DFT results

We ran DFT-PBEsol on zinc-blende AlP in No. 216 (pressurized to 1 GPa) and found that its orientation-averaged phonon thermal conductivity at room temperature is 87.64 W/m·K and its average κL at room temperature (isotopically pure) is 87.64 W/m·K. Experimentally, AlP (zincblende, F-43m) at ambient pressure has a thermal conductivity of 0.9 W/(cm K). When Li2CN2 in No. 139 is calculated with PET-MAD-S 1.6 (machine-learned potential), the orientation-averaged phonon thermal conductivity at room temperature is 14.16 W/m·K, the 300 K lattice thermal conductivity (LTC) transverse to the c axis is 16.06 W/m·K, the κph ∥ c at room temperature is 10.36 W/m·K and the average κL at room temperature (isotopically pure) is 14.43 W/m·K. We ran PET-OMAD-S+D3(BJ) (machine-learned potential) on zinc-blende ZnS in No. 216 (pressurized to 1.5 GPa) and found that its orientation-averaged phonon thermal conductivity at room temperature is 45.15 W/m·K and its average κL at room temperature (isotopically pure) is 53.64 W/m·K. Experiment gives ZnS (F-43m) at ambient pressure a thermal conductivity of 27.2 W/(m K) (298 K, multispectral-grade CVD). When wurtzite AlN in P63mc is calculated with PET-MAD-S 1.6+D3(BJ) (machine-learned potential), the orientation-averaged phonon thermal conductivity at room temperature is 281.3 W/m·K, the 300 K lattice thermal conductivity (LTC) transverse to the c axis is 283.9 W/m·K, the κph ∥ c at room temperature is 275.9 W/m·K and the average κL at room temperature (isotopically pure) is 281.6 W/m·K. Experiment gives it a thermal conductivity of 2.85 W/(cm K) (wurtzite, 300 K, highest measured value), a thermal conductivity of 180 W/(m K) (substrate ceramic) and a thermal conductivity of 285 W/(m K) (300 K). We ran DFT-PBEsol on Mg3ZnS4 in No. 215 and found that its orientation-averaged phonon thermal conductivity at room temperature is 14.84 W/m·K and its average κL at room temperature (isotopically pure) is 15.48 W/m·K. When BaMg2Sb2 in No. 164 is calculated with PET-MAD-S 1.6+D3(BJ) (machine-learned potential), the orientation-averaged phonon thermal conductivity at room temperature is 6.593 W/m·K, the 300 K lattice thermal conductivity (LTC) transverse to the c axis is 6.588 W/m·K, the κph ∥ c at room temperature is 6.603 W/m·K and the average κL at room temperature (isotopically pure) is 6.705 W/m·K. When B2AsSb in No. 160 (pressurized to 4 GPa) is calculated with PET-OMat-S (machine-learned potential), the orientation-averaged phonon thermal conductivity at room temperature is 282.6 W/m·K, the 300 K lattice thermal conductivity (LTC) transverse to the c axis is 326.0 W/m·K, the κph ∥ c at room temperature is 195.7 W/m·K and the average κL at room temperature (isotopically pure) is 345.9 W/m·K. When InAlSb2 in No. 115 ((001) plane strained biaxially by -0.75%) is calculated with PET-OMAD-S (machine-learned potential), the orientation-averaged phonon thermal conductivity at room temperature is 12.77 W/m·K, the 300 K lattice thermal conductivity (LTC) transverse to the c axis is 13.44 W/m·K, the κph ∥ c at room temperature is 11.42 W/m·K and the average κL at room temperature (isotopically pure) is 12.84 W/m·K. When zinc-blende BP in F-43m (-0.5% uniaxial strain along [110]) is calculated with PET-MAD-S 1.6 (machine-learned potential), the orientation-averaged phonon thermal conductivity at room temperature is 473.0 W/m·K and the average κL at room temperature (isotopically pure) is 521.9 W/m·K. In experiments on unstrained BP (cubic, F-43m), the thermal conductivity is 500 W/(m K) (298 K). We ran PET-MAD-S 1.6 (machine-learned potential) on Zn4Te3S in P-43m and found that its orientation-averaged phonon thermal conductivity at room temperature is 12.86 W/m·K and its average κL at room temperature (isotopically pure) is 13.45 W/m·K. When ScAlN2 in No. 156 is calculated with PET-MAD-S 1.6 (machine-learned potential), the orientation-averaged phonon thermal conductivity at room temperature is 55.34 W/m·K, the 300 K lattice thermal conductivity (LTC) transverse to the c axis is 66.07 W/m·K, the κph ∥ c at room temperature is 33.88 W/m·K and the average κL at room temperature (isotopically pure) is 55.37 W/m·K. When rhombohedral perovskite LaAlO3 (pressurized to 4.5 GPa) is calculated with PET-OMAD-S (machine-learned potential), the orientation-averaged phonon thermal conductivity at room temperature is 7.006 W/m·K, the 300 K lattice thermal conductivity (LTC) transverse to the c axis is 6.712 W/m·K, the κph ∥ c at room temperature is 7.594 W/m·K and the average κL at room temperature (isotopically pure) is 7.012 W/m·K. In experiments on LaAlO3 (R-3c) at ambient pressure, the thermal conductivity is 0.32 W/(cm K) (single crystal, substrate at superconducting YBCO bolometer operating temperature) and the thermal conductivity is 9 W/(m K) (295 K). We ran PET-OMAD-S (machine-learned potential) on K2PdC2 in No. 164 and found that its orientation-averaged phonon thermal conductivity at room temperature is 5.500 W/m·K, its 300 K lattice thermal conductivity (LTC) transverse to the c axis is 1.746 W/m·K, its κph ∥ c at room temperature is 13.01 W/m·K and its average κL at room temperature (isotopically pure) is 5.724 W/m·K. When B2AlSb3 in No. 119 is calculated with PET-MAD-S 1.6+D3(BJ) (machine-learned potential), the orientation-averaged phonon thermal conductivity at room temperature is 57.71 W/m·K, the 300 K lattice thermal conductivity (LTC) transverse to the c axis is 66.04 W/m·K and the average κL at room temperature (isotopically pure) is 64.62 W/m·K. We ran DFT-PBEsol on rock-salt BaS and found that its orientation-averaged phonon thermal conductivity at room temperature is 7.387 W/m·K and its average κL at room temperature (isotopically pure) is 7.428 W/m·K. When dolomite CaMgC2O6 in R-3 (at 3 GPa) is calculated with PET-MAD-S 1.6 (machine-learned potential), the orientation-averaged phonon thermal conductivity at room temperature is 7.648 W/m·K, the 300 K lattice thermal conductivity (LTC) transverse to the c axis is 8.055 W/m·K, the κph ∥ c at room temperature is 6.835 W/m·K and the average κL at room temperature (isotopically pure) is 7.702 W/m·K. When CaMgC2O6 (R-3) at ambient pressure is measured, the thermal conductivity is 4.72 W/(m K) (polycrystal, 300 K, steady-state longitudinal heat flow). When CaMgC2O6 (dolomite, R-3) at ambient pressure is measured, the thermal conductivity is 4.7 W/(m K) (single crystal, in the basal plane, 298 K) and the thermal conductivity is 4.3 W/(m K) (single crystal, along c, 298 K). When Al2PSb in No. 115 (uniaxial strain ε = +1.2% along [110]) is calculated with PET-OMat-S+D3(BJ) (machine-learned potential), the orientation-averaged phonon thermal conductivity at room temperature is 31.90 W/m·K, the 300 K lattice thermal conductivity (LTC) transverse to the c axis is 34.93 W/m·K, the κph ∥ c at room temperature is 25.83 W/m·K and the average κL at room temperature (isotopically pure) is 32.56 W/m·K. When antifluorite Li2S in Fm-3m is calculated with PET-OMat-S (machine-learned potential), the orientation-averaged phonon thermal conductivity at room temperature is 11.45 W/m·K and the average κL at room temperature (isotopically pure) is 11.92 W/m·K. We ran PET-OMAD-S (machine-learned potential) on CdTe ((001) plane strained biaxially by +3%) and found that its orientation-averaged phonon thermal conductivity at room temperature is 6.023 W/m·K, its 300 K lattice thermal conductivity (LTC) transverse to the c axis is 6.186 W/m·K, its κph ∥ c at room temperature is 5.697 W/m·K and its average κL at room temperature (isotopically pure) is 6.147 W/m·K. Experimentally, unstrained CdTe (F-43m) has a thermal conductivity of 8 W/(m K) (295 K) and a thermal conductivity of 7.5 W/(m K) (300 K). When ZnSe (pressurized to 1 GPa) is calculated with DFT-PBEsol, the orientation-averaged phonon thermal conductivity at room temperature is 20.95 W/m·K and the average κL at room temperature (isotopically pure) is 22.07 W/m·K. Measurements on ZnSe (F-43m) at ambient pressure find a thermal conductivity of 18 W/(m K) (300 K, CVD material). We ran PET-OMAD-S+D3(BJ) (machine-learned potential) on normal spinel MgAl2O4 ((001) plane strained biaxially by -3%) and found that its orientation-averaged phonon thermal conductivity at room temperature is 34.59 W/m·K, its 300 K lattice thermal conductivity (LTC) transverse to the c axis is 35.20 W/m·K, its κph ∥ c at room temperature is 33.38 W/m·K and its average κL at room temperature (isotopically pure) is 35.05 W/m·K. Experimentally, unstrained MgAl2O4 (spinel, Fd-3m) has a thermal conductivity of 0.15 W/(cm K) (single crystal, 298 K) and a thermal conductivity of 15.1 W/(m K) (ceramic). When BeTe in No. 216 is calculated with PET-MAD-S 1.6 (machine-learned potential), the orientation-averaged phonon thermal conductivity at room temperature is 76.01 W/m·K and the average κL at room temperature (isotopically pure) is 127.4 W/m·K. When wurtzite ZnTe in No. 186 (uniaxial strain ε = +1.6% along [0001]) is calculated with PET-OMAD-S+D3(BJ) (machine-learned potential), the orientation-averaged phonon thermal conductivity at room temperature is 17.90 W/m·K, the 300 K lattice thermal conductivity (LTC) transverse to the c axis is 17.29 W/m·K, the κph ∥ c at room temperature is 19.14 W/m·K and the average κL at room temperature (isotopically pure) is 18.69 W/m·K. In the lab, unstrained ZnTe (F-43m) shows a thermal conductivity of 13.21 W/(m K) (295 K, photopyroelectric diffusivity and effusivity), a thermal conductivity of 18 W/(m K) (300 K) and a thermal conductivity of 0.18 W/(cm K) (300 K, lattice part). We ran DFT-PBEsol on B4P3N in No. 215 and found that its orientation-averaged phonon thermal conductivity at room temperature is 168.6 W/m·K and its average κL at room temperature (isotopically pure) is 176.9 W/m·K.